Simulation summary

Crystal	Symmetry	System	Theory	Remark	Result	observed
Ge3Sb2Se3Te3	R3m	-	DFT-HSE06	doubtful: it includes the strain energy of another functional's geometry	formation energy -0.10 eV/atom	-
barium strontium iron selenide (Ba3SrFe2Se9)	No. 156	at 6 GPa	DFT-PBEsol	not the ground state	density of states within about 0.4 eV of the Fermi level 0.760 states/eV per atom; spin polarisation near the Fermi level -11.41 %; largest spin moment on one atom 1.945 μB	-
hafnium nickel oxide (Hf3NiO)	No. 63	-	DFT-PBEsol	-	lowest optical phonon at the zone centre (negative if imaginary) 67.40 cm⁻¹	-
SnHgAg2S2Te2	No. 5	-	TASK	-	calculated band gap 0.49 eV	-
platinum ditelluride	No. 205	-	DFT-PBEsol	-	volume 23.8 Å³/atom	PtTe2 (P-3m1): volume = 24.43 Å³/atom (diffraction)
Ti4CrN4	I4/m	+2.4% biaxial strain in the (001) plane	DFT-HSE06	-	volume 10.6 Å³/atom	-
Ti2CrPt intermetallic	No. 40	-	DFT-r2SCAN	not the ground state; doubtful	density of states within about 0.2 eV of the Fermi level 0.682 states/eV per atom; spin polarisation near the Fermi level -28.67 %; largest spin moment on one atom 2.503 μB	-
CsRbSn2O3	R-3m	+2.4% shear strain between [1-100] and [0001]	DFT-HSE06	-	calculated smallest direct gap 1.825 eV; hole mass (harmonic mean over directions) 0.272 m_e; energy relative to the unstrained cell 0.623 meV/atom; shear stress 0.331 GPa	-
La2CdS4	Fd-3m	-	WC	-	calculated band gap 1.02 eV	La2CdS4 (Th3P4 type, I-43d): band gap = 2.6 eV
tantalum titanium selenide (TaTi2Se6)	No. 12	-	DFT-r2SCAN	-	density of states within about 0.2 eV of the Fermi level 0.400 states/eV per atom	-
Ti2Bi intermetallic	No. 139	at 4 GPa	DFT-PBEsol	-	volume 18.9 Å³/atom	-
SnGeC4	P-3m1	-	SevenNet-l3i5 (machine-learned potential)	-	elastic constant C11 417.2 GPa; elastic constant C12 178.0 GPa; elastic constant C13 4.45 GPa; elastic constant C33 42.54 GPa; elastic constant C44 -13.61 GPa	-
CdAg2SiSe4	No. 31	-	DFT-HSE06	-	calculated smallest direct gap 1.492 eV; median energy of the optical transitions 5.919 eV	-
Ba2CdF6	I4/mmm	on the lattice of Ba2MgF6	DFT-HSE06	-	calculated smallest direct gap 7.677 eV	-
trifluorophosphine	No. 40	at 8 GPa	r2SCAN+D3(BJ)	doubtful	mean electron effective mass 2.09 m_e	-
Fe3Ir3Co8 intermetallic	No. 65	-1.5% uniaxial strain along [010]	DFT-r2SCAN	-	density of states within about 0.4 eV of the Fermi level 0.752 states/eV per atom; spin polarisation near the Fermi level -48.58 %; largest spin moment on one atom 3.124 μB	-
copper thiochromite	No. 10	-	DFT-PBEsol	-	net magnetic moment 0.72 μB/atom	CuCr2S4 (thiospinel, Fd-3m): saturation moment per atom = 0.7143 μB
AlBaGeH	No. 156	+1% uniaxial strain along [0001]	PET-OMAD-S (machine-learned potential)	-	volume 20.9 Å³/atom	unstrained AlBaGeH (P3m1): volume = 21.32 Å³/atom (300 K, diffraction)
cubic cesium manganese trichloride	-	+3% biaxial strain in the (001) plane	PET-OMat-S (machine-learned potential)	-	energy relative to the unstrained cell 7.492 meV/atom; mean in-plane stress, positive in tension 1.363 GPa	-
AgTlO2	R-3m	-	SevenNet-l3i5 (machine-learned potential)	without LO-TO splitting	highest zone-center phonon frequency 524 cm-1	-
Sn3GeO8	No. 21	-	DFT-HSE06	-	transverse speed of sound in a polycrystal 3.253 km/s; elastic Debye temperature 466.1 K	-
Ag12In3Sn intermetallic	No. 123	-	vdW-DF	-	formation energy 0.01 eV/atom	-
magnesium palladium platinum germanide (MgPdPtGe2)	No. 119	-	r2SCAN+SOC	-	density of states within about 0.2 eV of the Fermi level 0.395 states/eV per atom	-
Zr2Pt2GaBi intermetallic	No. 122	-	PET-OMAD-S (machine-learned potential)	-	bulk modulus 135 GPa	-